In the lab, C6H13O3PSe (Cc) shows a volume of 10.21 Å³/atom (150 K, diffraction). We ran r2SCAN+rVV10 on C6H13O3PSe (space group #9) and found that its V/N is 9.8 Å^3/atom. When Fe3Ir2Pt (space group P4/mmm) is calculated with r2SCAN meta-GGA, the V/N is 13.5 Å^3/atom. We ran r2SCAN meta-GGA on CuMg14ZnO16 (space group #123) and found that its E_above_hull is 22 meV atom⁻¹, its cohesive energy is 5.07 eV atom⁻¹ and its mass per unit volume is 4.03 g/cm^3. We ran r2SCAN meta-GGA on Sn2P5O15 (space group #7) and found that its B/G ratio is 1.93, its longitudinal sound velocity v_L is 4.54 km s⁻¹, its shear wave velocity is 2.51 km s⁻¹, its average acoustic velocity is 2.80 km s⁻¹, its Θ_D is 345 K and its minimum phonon thermal conductivity is 0.91 W m-1 K-1. We ran r2SCAN meta-GGA on Mg3Ti3In2 (space group #6) and found that its plasma frequency is 1.74 eV, its RMS Fermi velocity is 2.25 ×10⁵ m/s, its resistivity–mean free path product (ρλ) is 40.2 ×10⁻¹⁶ Ω m², its lowest plasma frequency ω_p is 1.31 eV, its maximum plasma frequency is 2.03 eV and its ρλ product along the best axis is 33.2 ×10⁻¹⁶ Ω m². When Tl2Mn(SeO4)2·6H2O (P21/c) is measured, the density is 3.833 g/cm³ (single crystal, 293 K). When Tutton salt Tl2Mn(SeO4)2·6H2O is calculated with r2SCAN+U, the E_above_hull is 3 meV atom⁻¹, the mass per unit volume is 3.91 g/cm^3 and the formation energy per atom including spin-orbit coupling is -1.108 eV atom⁻¹. We ran r2SCAN meta-GGA on PtBiAs (space group P213) and found that its reflectance (λ = 450 nm) is 59 %, its reflectance (λ = 550 nm) is 58 %, its reflectance (λ = 633 nm) is 58 % and its reflectance (λ = 650 nm) is 57 %. We ran r2SCAN meta-GGA on YTi6Ge4 (space group #166) and found that its Y 4d partial density of states at the Fermi level per eV per Y atom is 0.56, its Ti 3d partial density of states at the Fermi level per eV per Ti atom is 0.96, its Ge 4s partial density of states at the Fermi level per eV per Ge atom is 0.009 and its Ge 4p partial density of states at the Fermi level per eV per Ge atom is 0.13.